Computed values

Q: What does HSE06 give for NOF₃ in Pnma?
A: The calculated least direct gap is 7.65 eV.

Q: What does HSE06 give for KNa2Cu3P2 in R-3m?
A: The calculated least direct gap is 1.35 eV.

Q: What does HSE06 give for LaTaON₂ in C2?
A: The calculated least direct gap is 2.18 eV.
Experimentally, LaTaON2 (alloy, Imma) has a band gap of 2.0 eV (optical measurement).

Task: estimate the PBEsol result for Na₃H(OH)₂ in Imm2.
Answer: calculated least direct gap 4.40 eV

Q: What does HSE06 give for BaTeO₃ in P2₁/m?
A: The calculated least direct gap is 3.88 eV, the density is 5.51 g/cm³ and the energy above competing phases is -30 meV/atom.
Measurements on BaTeO3 (P21/m) find a smallest direct gap of 3.8 eV (powder, diffuse reflectance).

Task: estimate the rev-vdW-DF2 result for BiSiTe₃ in R3̄.
Answer: calculated least direct gap 0.55 eV
Experimentally, it has a band gap of 0.25 eV (infrared absorption edge).

Task: estimate the HSE06 result for alpha-CdUO₄.
Answer: calculated least direct gap 3.80 eV

Q: What does r2SCAN+rVV10 give for WOI₃ in Immm?
A: The calculated least direct gap is 0.57 eV.

Q: What does HSE06 give for ZnAuVO₄ in I4̄?
A: The calculated least direct gap is 2.88 eV and the calculated band gap with spin-orbit coupling is 2.24 eV.

Q: What does HSE06 give for CrO₂F₂ in P4̄2₁m?
A: The calculated least direct gap is 4.43 eV.

Task: estimate the r2SCAN+rVV10 result for PbO in P2₁3.
Answer: calculated least direct gap 2.62 eV
Experimentally, PbO (P4/nmm) has a smallest direct gap of 2.84 eV (300 K, optical absorption).

Q: What does HSE06 give for MgHg₂F₄ in I4mm?
A: The calculated least direct gap is 3.92 eV and the calculated band gap with spin-orbit coupling is 2.61 eV.

Task: estimate the HSE06 result for Tl2SrI4 in I4/mmm.
Answer: calculated least direct gap 3.32 eV

Q: What does HSE06 give for NaYTe₂ in R3̄m?
A: The calculated least direct gap is 2.98 eV, the density is 4.81 g/cm³ and the energy above competing phases is -96 meV/atom.

Task: estimate the HSE06 result for NaZn₂GaO₄ in Pmn2₁.
Answer: calculated least direct gap 3.48 eV

Task: estimate the HSE06 result for tetragonal CsPb2Cl5 in I4/mcm.
Answer: calculated least direct gap 4.95 eV